First-principles data

PBEsol predicts that monoclinic ordered Hf$_{0.5}$Ti$_{0.5}$Ge$_{0.25}$Si$_{1.75}$ [No. 5] has a density of states within about 0.4 eV of the Fermi level of 0.333 states/eV per atom. HSE03 predicts that a neutral Co vacancy (12-fold site) in Co9B2Si4 [I-42m] (30-atom cell) has a density of states within about 0.4 eV of the Fermi level of 0.202 states/eV per atom, a spin polarisation near the Fermi level of 27.16 %, a net spin moment of the cell of 15 μB and a largest spin moment on one atom of 1.418 μB. r2SCAN+D3(BJ) predicts that a Se-on-B substitution in tetragonal CuBS$_{2}$ [No. 122] (1-in-10 replacement) (remark: doubtful) has a computed widest gap near the Fermi level of 0.687 eV. Experiment gives undoped CuBS2 (I-42d) a band gap of 3.61 eV (powder, UV-Vis diffuse reflectance). mBEEF gives a (10$\bar{1}$0)-oriented surface of trigonal PdAgSn$_{2}$ [No. 164] (10.8-Å-thick slab) a computed band gap of 0.00 eV. LDA predicts that a (10$\bar{1}$0)-oriented surface of trigonal TiNi$_{3}$Zn$_{2}$ [No. 164] (10.6-Å-thick slab) (remark: doubtful: it includes the strain energy of another functional's geometry) has a surface energy of 2.35 J/m². PBEsol predicts that Ti substituting for In (site 8 of 8) in In8PAs6Sb [Cm] (1 in 16) has a net spin moment of the cell of 0.926 μB and a largest spin moment on one atom of 0.604 μB. r2SCAN predicts that tetragonal Sc$_{3}$CoZn$_{2}$ [No. 123] has a lowest optical phonon at the zone centre (negative if imaginary) of 105.0 cm⁻¹. HSE06 predicts that an I-on-S substitution (site 3 of 4) in monoclinic TiMoS$_{2}$Se$_{2}$ [No. 6] (12.5% I doping) has a density of states within about 0.4 eV of the Fermi level of 0.307 states/eV per atom.